Formula	Space group	System	lab value	Method	Compression modulus [GPa]
orthorhombic titanium orthosilicate (TiSiO4)	Cmmm, no. 65	-	-	SevenNet-l3i5 (machine-learned potential)	222
3C-silicon carbide	F-43m, no. 216	-	bulk modulus = 220 GPa (β)	PET-MAD-S 1.6 (machine-learned potential)	204
monoclinic PdPt7GeSi7	Pm, no. 6	-	-	SevenNet-0 (machine-learned potential)	139
cubic MoNb3	Fm-3m, no. 225	-	Nb0.75Mo0.25 (alloy, Im-3m): bulk modulus = 188.8 GPa (298 K, ultrasonic pulse superposition)	DFT-PBE	193
monoclinic ZnNiSSe	Cm, no. 8	-	-	MACE-MPA-0 (machine-learned potential)	61
rhombohedral Ga3In4Sb6As	R3m, no. 160	-	-	PET-OMat-S (machine-learned potential)	40
rhombohedral ordered Zr0.5Hf0.5O2	R-3m, no. 166	lattice parameters set to ZrTiO4 values	-	DFT-PBEsol	358
hexagonal B2NP	P-6m2, no. 187	-	-	rev-vdW-DF2	93
TlGaSSe	P-6m2	-	-	PET-OMAD-S+D3(BJ) (machine-learned potential)	37
monoclinic ordered Ge2.5Sn0.5N4	Pm, no. 6	-	-	PET-OMat-S (machine-learned potential)	144
monoclinic Si9C	Cm, no. 8	-	-	PET-OMAD-S (machine-learned potential)	101
GaP	F-43m	on the lattice of InP	unstrained GaP (zincblende, F-43m): bulk modulus = 88.7 GPa	DFT (LDA)	23